Crystal & Space group & System & Theory & Remark & Result & experimental value \\
\hline
PbTiO$_{2}$S & No. 123 & - & GLLB-SC & - & computed energy band gap 0.63 eV & - \\
beta-quartz GeO$_{2}$ & - & - & PBEsol & - & CBM effective mass 0.39 mₑ & - \\
ordered CdSe$_{0.5}$Te$_{0.5}$ & No. 160 & -3.6% biaxial strain in the (0001) plane & PBEsol & - & lattice parameter a 4.290 Å; c-axis lattice parameter 22.51 Å; volumetric mass density 5.991 g/cm3; mean nearest-neighbour (NN) spacing 2.653 Å; shortest Cd–X distance (X in the first shell) 2.614 Å; maximum first-shell Cd–neighbour separation r$_{max}$ 2.793 Å & - \\
Fe4Co3Ni & I4/mmm & +2.4% biaxial strain in the (100) plane & PBE & - & density of states within about 0.2 eV of the Fermi energy 1.046 states/eV per atom; spin polarization near E$_{F}$ -69.97 %; maximum site-projected spin moment 2.829 μ_B; strain-induced change in total energy 13.05 meV/atom; mean in-plane stress (negative in compression) 7.221 GPa & - \\
Cd$_{6}$S$_{3}$Se$_{2}$Te & No. 157 & - & PBE & - & computed energy band gap 0.50 eV & - \\
TaW$_{2}$N$_{3}$ & No. 155 & - & LDA & - & density of states within about 0.2 eV of the Fermi energy 0.453 states/eV per atom & - \\
ordered Ga$_{0.5}$Sc$_{0.5}$N & No. 115 & - & PET-OMAD-S (machine-learned potential) & - & formation energy per atom -1.10 eV per atom & - \\
CdZnW2O8 & P2 & -1.5% uniaxial strain along [010] & LDA & doubtful & directionally averaged hole effective mass (harmonic mean) 1.036 mₑ & - \\
MnCoFe$_{3}$Ni$_{3}$ & No. 115 & on the lattice of MnCoPt3Ni3 & PBE & - & total magnetic moment per atom 1.93 μB per atom & - \\
NbPtTe4 & P2/m & - & LAK & doubtful: it includes the strain energy of another functional's geometry & formation energy per atom -0.21 eV per atom & - \\
zinc-blende GaSb & - & -0.75% uniaxial strain along [110] & PBE & - & computed energy band gap 0.00 eV & unstrained GaSb (zinc-blende, F-43m): band gap = 0.68 eV (direct) \\
hexagonal BN & - & +2.25% shear strain between [1-100] and [11-20] & rev-vdW-DF2 & - & mean nearest-neighbour (NN) spacing 1.441 Å; shortest N–X distance (X in the first shell) 1.441 Å; maximum first-shell N–neighbour separation r$_{max}$ 1.458 Å & - \\
CoRu & Pmm2 & - & MACE-MPA-0 (machine-learned potential) & - & V/N 12.5 Å^3/atom & - \\
WMoS2Se2 & P3m1 & - & PBE+D3(BJ) & - & computed energy band gap 0.73 eV & WMoS2Se2 (alloy, P63/mmc): optical gap = 1.74 eV (nanostructure, UV-Vis absorbance) \\
Na$_{2}$CO$_{3}$ & No. 12 & +2.4% biaxial strain in the (001) plane, other dimensions held & LDA & - & strain-induced change in total energy 6.387 meV/atom; mean in-plane stress (negative in compression) 3.775 GPa & - \\
MgGeO$_{2}$ & No. 129 & - & rev-vdW-DF2 & without LO-TO splitting & maximum zone-center phonon frequency (no LO-TO splitting) 728 cm^-1 & - \\
ordered GaP$_{0.4}$As$_{0.4}$Sb$_{0.2}$ & No. 160 & -1.6% biaxial strain in the (10-10) plane & PBE & - & lattice strain Δd/d$_{0}$ of the (10$\bar{1}$0) planes 1.036 % & - \\
SiC & P3m1 & - & PBE & - & softest optical mode frequency at q = 0 (negative if unstable) 182.1 cm^-1; orientationally averaged electronic relative permittivity ε$_{r}$,∞ 7.755 & SiC (phase not stated): electronic permittivity = 6.7 (approximate) \\
ZrSeTe & No. 187 & +1% uniaxial strain along [11-20] & PBE+D3(BJ) & - & V/N 26.7 Å^3/atom & - \\
ZrTe$_{2}$ & - & freestanding sheet & PBE & - & softest optical mode frequency at q = 0 (negative if unstable) 96.87 cm^-1 & - \\
MgZnO2 & P3m1 & - & HSE06@PBE & - & computed energy band gap 3.22 eV & Mg0.5Zn0.5O (alloy): band gap = 4.5 eV (film) \\
GeSn$_{2}$N$_{4}$ & No. 11 & - & LDA & - & V/N 14.7 Å^3/atom & - \\
ordered PbSe$_{0.5}$Te$_{0.5}$ & No. 166 & - & GFN1-xTB (tight binding) & without LO-TO splitting & maximum zone-center phonon frequency (no LO-TO splitting) 168 cm^-1 & - \\
ReSSe & No. 186 & - & PBE+D3(BJ) & - & formation energy per atom -0.27 eV per atom & - \\